[DFT-r2SCAN] NaV2O4 in P21/m: net magnetization = 0.43 μB per atom
[DFT-r2SCAN] U2Ge in Pnma: net magnetization = 0.00 μB per atom
[r2SCAN+U] FeCl2F in C2: net magnetization = 0.00 μB per atom
[DFT-r2SCAN] Sc5Pt2In4 in Pbam: crystallographic density Dx = 7.79 g/cm3, formation energy ΔEcp relative to the most competing phases = -12 meV atom⁻¹, E_coh per atom = 4.64 eV/atom, DOS at the Fermi level = 0.47 per eV per atom
[DFT-r2SCAN] TlInS2 (thallium indium disulfide) in I-4m2: crystallographic density Dx = 6.04 g/cm3, formation energy ΔEcp relative to the most competing phases = 32 meV atom⁻¹, E_coh per atom = 3.26 eV/atom
[DD-RSH-CAM with spin-orbit coupling] Cs2TlScF6 in I4/m: calculated DD-RSH-CAM minimum direct gap minus fundamental gap = 0.13 eV
[r2SCAN+U] MgHgCoWO6 in P1 (remark: the magnetic order is undecided): maximum magnetic moment on an individual atom = 2.97 μB, net magnetization = 0.17 T, energy gain of the FM state over the most stable alternative spin configuration = 0.0 meV per magnetic atom
[DFT-r2SCAN] TiNbAs in Pnma: crystallographic density Dx = 7.16 g/cm3, formation energy ΔEcp relative to the most competing phases = -16 meV atom⁻¹, E_coh per atom = 5.47 eV/atom, DOS at the Fermi level = 0.49 per eV per atom
[r2SCAN+rVV10] TlInI2 in Amm2: G-modulus = 9 GPa, Young's modulus = 24 GPa
[DD-r2SCANH with spin-orbit coupling] Cs3SbF6 in R3: Eg^dir − Eg (DD-r2SCANH) = 0.12 eV
[DFT-r2SCAN] La2Hf4O11 in C2: heat of formation = -3.72 eV/atom
[r2SCAN+rVV10] MoNCl3 (molybdenum nitride trichloride) in P-1: volume = 24.5 Å³ per atom; vs expt.: volume 24.49 Å³/atom (diffraction)